DFT results

Compound, Symmetry, Case, Method, Remark, Result, observed
SnMnCu2, "Ama2, no. 40", -, DFT-PBE, not the ground state, electronic density of states near the Fermi level (within about 0.2 eV) 0.680 states/eV per atom; spin polarisation near the Fermi level -33.47 %; maximum site-projected spin moment 2.889 μB, "SnMnCu2 (Heusler, Fm-3m): ordered moment 4.1 μB (for Mn)"
PtMnSb(110) surface, "F-43m, no. 216", 6.5 Å film, DFT-PBE, doubtful, electronic density of states near the Fermi level (within about 0.2 eV) 0.302 states/eV per atom; spin polarisation near the Fermi level 48.00 %, -
PdCo, "P-6m2, no. 187", -, DFT-PBEsol, -, electronic density of states near the Fermi level (within about 0.2 eV) 0.997 states/eV per atom; average band velocity magnitude at EF 3.419 10⁵ m/s; spin polarisation near the Fermi level -73.35 %; maximum site-projected spin moment 2.011 μB, "PdCo (alloy, Fm-3m): ordered moment 2 μB (for Co, neutron diffuse scattering)"
AlB2N2P, "Imm2, no. 44", -, PBE+D3, -, electronic density of states near the Fermi level (within about 0.2 eV) 0.181 states/eV per atom, -
PtCo2Fe3, "P4/mmm, no. 123", -, DFT-PBE, -, electronic density of states near the Fermi level (within about 0.2 eV) 0.730 states/eV per atom; spin polarisation near the Fermi level -57.04 %; Voigt–Reuss–Hill shear modulus 82.70 GPa; Young's modulus E in the Hill approximation 217.1 GPa; C11 291.4 GPa; C12 108.6 GPa, -
Ti3ZrN4(010) surface, "C2/m, no. 12", 4.6 Å film, DFT-PBE, -, electronic density of states near the Fermi level (within about 0.2 eV) 0.516 states/eV per atom, -
PtSeTe(11-20) surface, "P3m1, no. 156", 3.9 Å film, DFT-PBEsol, -, electronic density of states near the Fermi level (within about 0.2 eV) 0.470 states/eV per atom, -
ScLaH4(11-20) surface, "R-3m, no. 166", 3.7 Å film, DFT-PBE, -, electronic density of states near the Fermi level (within about 0.2 eV) 0.425 states/eV per atom, -
W3NbS8, "Cm, no. 8", "2D sheet, 2 layers", rev-vdW-DF2, -, electronic density of states near the Fermi level (within about 0.2 eV) 0.331 states/eV per atom, -
WTaGe2Si2(010) surface, "Amm2, no. 38", 4.6 Å film, DFT-PBEsol, -, electronic density of states near the Fermi level (within about 0.2 eV) 0.770 states/eV per atom, -
VTi2C3(001) surface, "Immm, no. 71", 13.5 Å film, DFT-r2SCAN, -, electronic density of states near the Fermi level (within about 0.2 eV) 0.329 states/eV per atom, -
ReTaS2Te2(110) surface, "Imm2, no. 44", 10.2 Å film, DFT-PBEsol, -, electronic density of states near the Fermi level (within about 0.2 eV) 0.476 states/eV per atom, -